Sr substituting for Ba in BaTiO3 (space group Pm) (1 in 6) was studied in PW91 (remark: doubtful: it includes the strain energy of another functional's geometry), where its ΔE_sub equals -0.12 eV. As at the Sn position (AsSn) (3-fold site) in trigonal Ge2Si3C3Sn2 (space group #156) (1 in 6) was studied in PBE, where its ΔE_sub equals 1.38 eV. orthorhombic In5Sb4Bi (space group #44) was studied in SevenNet-0 (machine-learned potential), where its isotropic shear modulus μ (Hill approximation) equals 11.99 GPa, its Hill Young's modulus E_H equals 32.36 GPa and its Voigt-Reuss-Hill Poisson ratio ν_VRH equals 0.349. 1T-platinum ditelluride(10-10) surface (14.0 Å film) was studied in PBE, where its workfunction equals 4.37 eV. Experiment gives PtTe2 (1T, P-3m1) a work function of 4.65 eV (single crystal, (001) face, ultraviolet photoelectron spectroscopy). Within MACE-MPA-0 (machine-learned potential), M'-yttrium orthotantalate(010) surface (space group #13) (10.8 Å film) is found to have a surface energy per unit area of 0.60 J/m^2. pyrite-type osmium diselenide(001) surface (8.9 Å film) was studied in PBEsol, where its CBM depth below vacuum equals 4.56 eV. alpha-quartz germanium oxide(0001) surface (space group #154) (9.6 Å film) was studied in PBE, where its CBM depth below vacuum equals 4.93 eV. A freestanding sheet of hexagonal boron nitride (BN) (space group #187) (3 layers) was studied in HSE03, where its CBM depth below vacuum equals 0.97 eV. Experimentally, BN (cubic, F-43m) has an electron affinity of -0.3 eV. Within LDA+SOC, the (001) surface of In (space group Im-3m) (5.6 Å film) (remark: doubtful) is found to have a workfunction of 4.35 eV. In the lab, In (phase not stated) shows a work function of 4.12 eV (polycrystal or average over low-index faces). Ta at the Sn position (TaSn) in trigonal SnSSe (space group #164) (under -0.8% of biaxial strain in the (0001) plane (on the ordered crystal's own axes), 12.5% Ta) was studied in PBE+D3(BJ) (remark: doubtful: the moment doesn't fit the electron count, so bands are partly filled on this k-mesh), where its total spin moment m_s of the cell equals 0.555 Bohr magnetons and its max. atomic spin moment m_s equals 0.158 Bohr magnetons. Within PBEsol, a neutral O vacancy defect (VO) (next to 3 Hf and 1 Zr) in monoclinic ordered Hf0.5Zr0.25Ti0.25O2 (space group #6) (24-atom cell, from the pure elements) is found to have a formation energy of 6.30 eV. Within r2SCAN+D3(BJ), orthorhombic W2MoSi6(001) surface (space group #21) (6.6 Å film) is found to have a workfunction of 4.17 eV.